First-principles data

| Compound | Symmetry | System | experiment | Theory | Remark | Result |
|---|---|---|---|---|---|---|
| WVSeSTe2 | P3m1 | 1 + 1 superlattice | - | DFT-LDA | - | average volume per atom 21 A^3/atom |
| In$_2$GaAsPSb | Pc, No. 7 | 2 + 2 superlattice | - | DFT (PBEsol) | - | average volume per atom 27 A^3/atom |
| Ti4Ta2AlCrC4 | P-6m2 | 1 + 1 superlattice | - | DFT (PBEsol) | - | average volume per atom 13 A^3/atom |
| FeMo | Pm$\bar{3}$m, No. 221 | 1 + 1 superlattice | - | WC | - | magnetic moment per atom 0.9 μ_B/atom |
| orthorhombic palladium monosilicide | - | - | - | DFT (PBEsol) | - | electronic density of states near the Fermi level (within about 0.4 eV) 0.264 states/eV per atom |
| matlockite-type BaFBr | P4/nmm, No. 129 | - | refractive index 1.738 (powder, at 589 nm, in the basal plane, grain immersion in white light) | DFT (PBE) | - | average electronic part of the relative permittivity 3.204; orientationally averaged refractive index in the long-wavelength limit 1.790; optical birefringence (extraordinary minus ordinary) -0.025 |
| HfTaN2 | P-6m2 | - | - | DFT (PBE) | - | enthalpy of formation -1.4 eV per atom |
| Bi$_2$SeTe$_2$ | - | two-dimensional structure, two layers, parallel, Te over Bi | - | rev-vdW-DF2 | doubtful | electron affinity χ 5.3 eV |
| PdCoGeSi | Pm, No. 6 | - | - | DFT (PBEsol) | - | mass per unit volume 8.121 g/cm^3; average nearest-neighbor distance 2.345 Å; cell length a 5.455 Å; lattice constant b 3.293 Å; unit cell dimension c 6.057 Å; interaxial angle β in the conventional cell 90.19 ° |
| NiBr$_2$ (nickel dibromide) | - | two-dimensional structure, two layers, parallel, Br over a deeper Br | - | DFT (PBE) | - | electron affinity χ 5.2 eV |
| AlGaSb2 | P3m1 | 3 + 3 superlattice | - | MACE-MPA-0 (machine-learned potential) | - | average volume per atom 30 A^3/atom |
| zinc-blende GaAs | F-43m | - | Knoop hardness 750 kgf/mm² (cubic, 298 K), longitudinal speed of sound 5.24 km/s, transverse speed of sound 3.35 km/s (single crystal, 300 K, piezoelectrically active shear mode), Debye temperature 344 K (0 K) | DFT (PBEsol) | - | Vickers hardness (empirical model) 6.353 GPa; aggregate compressional wave velocity V$_P$ 4.897 km/s; polycrystalline transverse sound velocity 2.848 km/s; Debye temperature from elastic constants 330.1 K |
| rock-salt calcium monoselenide | - | - | - | DFT-LDA | - | m$_h$* (harmonic average over directions) 0.371 mₑ |
| ordered AgAl$_{0.5}$In$_{0.5}$Te$_2$ | P222$_1$, No. 17 | 2 + 2 superlattice | - | DFT-LDA | - | m$_h$* (harmonic average over directions) 0.138 mₑ |
| TiVCo4Sn2 | P4/nmm | 2 + 2 superlattice | - | DFT (PBEsol) | - | average volume per atom 13 A^3/atom |
| ordered W$_{0.5}$Mo$_{0.5}$Se$_2$ | P$\bar{6}$m2, No. 187 | - | W0.5Mo0.5Se2 (monolayer, P63/mmc): optical gap 1.63 eV (monolayer, 12 K, photoluminescence) | GW (G₀W₀@PBE) | - | theoretical band gap 1.2 eV |
| CaMgCd2Cl8 | P2/m | 1 + 1 superlattice | - | revPBE+D3(BJ) | - | theoretical band gap 4.0 eV |
| CuPt-ordered In2AsSb | R3m | - | - | AM05 | - | average volume per atom 32 A^3/atom |
| ordered Hf$_{0.5}$Ti$_{0.5}$C | P4/mmm, No. 123 | - | - | PET-MAD-S 1.6 (machine-learned potential) | - | enthalpy of formation -1.0 eV per atom |
| rutile titania | P4$_2$/mnm, No. 136 | - | volume 10.41 Å³/atom (diffraction) | MACE-MPA-0 (machine-learned potential) | - | average volume per atom 11 A^3/atom |
| LaYO$_3$ (lanthanum yttriate) | P$\bar{3}$m1, No. 164 | 2 + 2 superlattice | - | PBE0@PBE | doubtful | theoretical band gap 6.4 eV |
| PtSSe | - | two-dimensional structure, two layers, turned 180°, Se over Pt | - | DFT-LDA | - | theoretical band gap 0.6 eV |
| Zn$_2$GeSe$_4$ | I$\bar{4}$2m, No. 121 | - | - | PBE+D3+U | - | theoretical band gap 1.6 eV |
| MnBi2Te4 | - | sheet, two layers, turned 180°, Te over Te | - | PET-OMat-S+D3(BJ) (machine-learned potential) | - | bilayer binding energy 0.218 J/m² |